DFT results

When AlB2-type ZrB$_{2}$ (-0.8% uniaxial strain parallel to [1-100]) is calculated with r2SCAN meta-GGA, the mean transverse strain ε$_{trans}$ is 0.119 %.
We ran PET-OMAD-S (machine-learned potential) on δ-WN (space group P-6m2) and found that its c$_{44}$ is 76.76 GPa, its Hill-averaged Poisson ratio is 0.354, its polycrystalline longitudinal sound velocity is 5.634 km s⁻¹, its polycrystalline transverse sound velocity is 2.680 km s⁻¹ and its Debye temperature from elastic constants is 415.1 K.
When trigonal BaIrSiO$_{6}$ (space group P312) (-2% uniaxial strain parallel to [11-20]) is calculated with r2SCAN meta-GGA, the magnetic moment is 0.33 μB per atom.
We ran PET-OMat-S (machine-learned potential) on Mg2GaGe (space group C2) and found that its atomic volume is 20.3 Å3/atom.
We ran OFR2 on Ga2AlSb3 (space group I-4m2) (+1.2% uniaxial strain along [100]) and found that its total energy per atom referenced to zero strain is 1.402 meV/atom and its uniaxial stress (+ tensile, − compressive) is 1.002 GPa.
When tetragonal ScPt$_{2}$Ag (space group P4/mmm) is calculated with DFT (PBEsol), the atomic volume is 15.9 Å3/atom.
We ran r2SCAN meta-GGA on trigonal Li$_{2}$Ta$_{2}$SeS$_{3}$ (space group P3m1) (-0.75% uniaxial strain parallel to [1-100]) and found that its total energy per atom referenced to zero strain is 0.541 meV/atom and its uniaxial stress (+ tensile, − compressive) is -1.437 GPa.
When cubic Li$_{3}$SbS$_{4}$ (space group P-43m) (ε$_{biax}$ = +1% in the (001) plane) is calculated with r2SCAN meta-GGA, the total energy per atom referenced to zero strain is 0.539 meV/atom and the avg. in-plane stress (+ = tension) is 0.392 GPa.
We ran HSE06 hybrid DFT on cubic Rb$_{2}$CaMgF$_{6}$ (space group Fm-3m) and found that its calculated E$_{g}$ (direct) is 9.222 eV.
When tetragonal CaPtMnSi$_{2}$ (space group I-4m2) is calculated with DFT (PBEsol), the magnetic moment is 0.28 μB per atom.
When CdZnSe2 (space group P-4m2) (+1% biaxial strain in the (001) plane) is calculated with HSE06 hybrid DFT, the calculated E$_{g}$ (direct) is 1.825 eV. In experiments on unstrained CdZnSe2 (alloy, F-43m), the band gap is 2.1 eV (experimental value quoted from Adachi's 2009 compilation).
We ran DFT-LDA on rhombohedral ordered Mg$_{0.6}$Hg$_{0.4}$Te (space group R3m) and found that its atomic volume is 32.9 Å3/atom.